Computed values

VOCl (Pmmn) by HSE06+D3 → calculated min. direct gap 3.08 eV; vs measured: band gap 2.0 eV (bulk)
orthorhombic CuRbSe3Zr (Cmcm, #63) by DFT-LDA → unit-cell parameter a 3.814 angstrom, length of lattice vector b 14.800 angstrom, lattice parameter c 9.984 angstrom; vs measured: a = 3.895 Å (single crystal, 293 K, single-crystal X-ray diffraction, on the paper's own axes)
Heusler HfRu2Sn (Fm-3m, #225) by MACE-MPA-0 (a learned potential that was trained on PBE), at its own relaxed structure and not DFT's → formation energy from the elements -0.64 eV/atom
fluorite CeO2 by r²SCAN → bulk modulus B 192 GPa; vs measured: bulk modulus 202 GPa (cubic fluorite, high-pressure powder XRD)
magnetite (Fe3O4) (Fd-3m, #227) by BEEF-vdW → net magnetic moment μ 0.57 μB per atom; vs measured: saturation moment per atom 0.586 μB (magnetite, 0 K)
rock-salt CaTe (Fm-3m, #225) by r²SCAN → formation energy from the elements -1.93 eV/atom; vs measured: formation enthalpy -263.6 kJ/mol (B1, 298.15 K)
wulfenite (MoO4Pb) by vdW-DF-cx → formation energy from the elements -1.88 eV/atom; vs measured: formation enthalpy -249.9 kcal/mol (298 K)
Na2SO3 (P-3) by HSEsol → calculated band gap 6.42 eV
C14 Cr2Ti (P6_3/mmc, #194) by GGA-PBE → unit-cell parameter a 4.882 angstrom, lattice parameter c 7.827 angstrom; vs measured: a = 4.921, c = 7.984 Å (MgZn2 type, high-temperature modification)
BiNbO4 (Pnna), on the r2SCAN+D4 structure by r²SCAN → ε_inf 5.59
cubic AuEr (Pm-3m, #221) by OFR2 → unit-cell parameter a 3.512 angstrom; vs measured: a = 3.527 Å (diffraction)
monoclinic Bi4CsTe6 (C2/m, #12) by B3LYP (remark: it relaxed far from the starting structure) → formation energy from the elements -0.39 eV/atom